Simulation summary

O$_{4}$SiZn$_{2}$-V in Imma, biaxially strained by -1.5% in the (001) plane by HSE06 -> unit-cell edge length a 5.666 Å, b 11.35 Å, c 8.604 Å, density ρ 5.349 g/cm³, average nearest-neighbor distance ⟨d$_{NN}$⟩ 1.783 Å, shortest Si nearest-neighbour distance 1.630 Å [measured: O4SiZn2 (Imma): a = 5.74, b = 11.507, c = 8.396 Å (diffraction, on the paper's own axes); unstrained O4SiZn2 (beta (modified spinel), Imma): density = 5.34 g/cm³]
MoRhCoCu in F-43m by PBEsol (remark: not the ground state) -> net magnetization 0.2 μ_B/atom
CaBNO5 in P3121 by r²SCAN0 -> computed E$_{g}$ (direct) 6.334 eV
B2Mn2Y in I4/mmm by r2SCAN (remark: doubtful) -> formation energy per atom -0.4 eV per atom
lead zirconium oxide (PbZrO$_{3}$) in P2$_{1}$/m by rVV10 -> computed E$_{g}$ (direct) 3.007 eV
C$_{4}$H$_{5}$BrClN$_{3}$ in P$\bar{1}$ by rVV10 (remark: doubtful) -> hole effective mass (harmonic mean over directions) 1.623 m_e
Nb$_{8}$Fe intermetallic in Fmmm by HSE06 (remark: without LO-TO splitting) -> top zone-centre optical mode 225 cm^-1
iron boride (Fe$_{2}$B) in I4/mcm, biaxially strained by +1.2% in the (001) plane by PBEsol -> N(E) within ~0.2 eV of E$_{F}$ 0.837 states/eV per atom, spin polarization ratio near the Fermi energy -10.74 %, maximum site-projected spin moment 1.734 Bohr magnetons, magnetocrystalline anisotropy energy (positive for an easy axis) 0.018 meV per atom, K$_{MCA}$ (> 0 for an easy axis) 0.325 MJ/m³, m$_{L}$ (most magnetic element) 0.040 Bohr magnetons [measured: unstrained Fe2B (I4/mcm): magnetic anisotropy constant = 0.43 MJ/m³ (magnitude only); unstrained Fe2B (tetragonal CuAl2-type, I4/mcm): ordered moment = 1.9 μB (for Fe)]
Ta$_{5}$Au intermetallic in C2/m by r2SCAN -> density ρ 17.08 g/cm³, average nearest-neighbor distance ⟨d$_{NN}$⟩ 2.838 Å, unit-cell edge length a 10.27 Å, b 3.467 Å, c 6.349 Å, conventional-cell β 108.6 °
monoclinic Zn4SeTe2S in #8, +0.8% uniaxial deformation along [001] by HSE06 -> computed bandgap energy 1.8 eV
TaNiAgAl intermetallic in F$\bar{4}$3m by LDA -> volume 14 Å3/atom
SrMgGa$_{4}$ intermetallic in P$\bar{6}$m2 by PBEsol -> minimum optical phonon frequency ω$_{min}$ at the Γ point (imaginary modes negative) 77.77 cm^-1
Ca$_{2}$FeP$_{2}$Ru$_{3}$Si$_{2}$ in Ima2 by r2SCAN -> density ρ 5.807 g/cm³, average nearest-neighbor distance ⟨d$_{NN}$⟩ 2.447 Å, unit-cell edge length a 5.751 Å, b 11.46 Å, c 9.668 Å
As$_{6}$Ga$_{2}$InSb$_{3}$ in P3m1, lattice fixed to that of InGa$_{2}$Al$_{3}$As$_{6}$ by LAK -> N(E) within ~0.4 eV of E$_{F}$ 0.379 states/eV per atom
YScTl2Se4 in P2/m by PBEsol -> computed E$_{g}$ (direct) 0.570 eV
CsBe$_{4}$Bi$_{3}$ intermetallic in P4/mmm by LDA -> volume 23 Å3/atom
Ti3Al3CN5 in P3m1 by OFR2 (remark: doubtful: it includes the strain energy of another functional's geometry) -> formation energy per atom -1.5 eV per atom
C8O4Te2 in Pca21 by PBEsol+D3(BJ) -> hole effective mass (harmonic mean over directions) 1.817 m_e
Tl2Se in P-3m1 by WC -> N(E) within ~0.2 eV of E$_{F}$ 0.068 states/eV per atom
Fe$_{3}$Zn intermetallic in R$\bar{3}$m, ferromagnetic by PBEsol -> net magnetization 0.9 μ_B/atom
hafnium tin oxide (HfSnO$_{4}$) in P$\bar{4}$m2 by PBEsol -> volume 11 Å3/atom
L12 Ga$_{3}$Sc in Pm$\bar{3}$m by PBEsol -> N(E) within ~0.4 eV of E$_{F}$ 0.382 states/eV per atom, maximum phonon frequency at Γ (simulation cell) 263.3 cm^-1
orthorhombic Se$_{2}$Si by rev-vdW-DF2 -> volume 28 Å3/atom [measured: volume = 28.25 Å³/atom (diffraction)]
CdSb$_{4}$Sc$_{4}$Se in R3m by r2SCAN -> density ρ 4.130 g/cm³, average nearest-neighbor distance ⟨d$_{NN}$⟩ 2.772 Å, unit-cell edge length a 4.592 Å, c 56.68 Å, average of the 4 shortest interatomic distances from the Sc site 2.827 Å